DFT results

A neutral Ba vacancy defect (7-fold site) in Ba7Ga4As9 (Pmmn, orthorhombic) (relative to the pure elements, supercell of 40 atoms) was studied in AM05 (remark: doubtful: it includes the strain energy of another functional's geometry), where its formation energy equals 4.3 eV.
the GaAlO3(11-20) surface (R-3, rhombohedral) (d_slab = 9.9 Å) was studied in PBE0@PBE, where its electron affinity equals 4.1 eV.
The (001) surface of FeGa3 (P42/mnm) (9.7 Å film) was studied in SCAN, where its highest spin moment of any atom equals 1.987 μB.
A neutral Ge-on-Sb antisite in ScGe2SbTe5 (P3m1) (36-atom cell) was studied in r2SCAN+rVV10, where its calculated width of the largest electronic gap close to E_F equals 0.498 eV and its calculated highest occupied to lowest unoccupied eigenvalue gap equals 0.000 eV.
Within PET-OMat-S (machine-learned potential), the (110) surface of rock-salt TiN (Fm-3m) (9.0 Å film) is found to have a surface energy σ of 2.6 J/m2.
Sc2AlIn3N6 (C2/m) was studied in LDA, where its volume equals 11 Å³ per atom.
A sheet of NbSSe (R3m) (2 layers) was studied in PBE, where its DOS within ~0.2 eV of E_F equals 0.889 states/eV per atom.
Within MACE-MPA-0 (machine-learned potential), the (010) surface of HfO2 (P21212) (10.3 Å film) is found to have a surface energy σ of 2.7 J/m2.
the RuPb2(100) surface (P42/mnm, tetragonal) (d_slab = 10.1 Å) was studied in PBEsol, where its DOS within ~0.2 eV of E_F equals 0.704 states/eV per atom.
In4AlGa3Sb8 (I-4m2, tetragonal) was studied in PBEsol, where its crystal density equals 5.480 g/cm^3, its average distance from each atom to its closest neighbor equals 2.707 Å, its a equals 8.929 Å, its c-axis lattice parameter equals 12.69 Å, its mean separation ⟨d⟩ between aluminum and its 4 closest neighbors equals 2.686 Å and its mean separation ⟨d⟩ between gallium and its 4 closest neighbors equals 2.675 Å.
A nanosheet of rhombohedral Bi2Se3 (number of layers: 1) was studied in HSE06@PBE, where its calculated E_g^dir equals 1.757 eV. In experiments on Bi2Se3 (tetradymite-type, 6 quintuple layers, R-3m), the optical gap is 0.5 eV (few layers, film, 6 layers, optical absorption).
Within PBEsol, CoNi3GeSi3 (Pm, monoclinic) is found to have a formation energy from the elements of -0.5 eV atom⁻¹.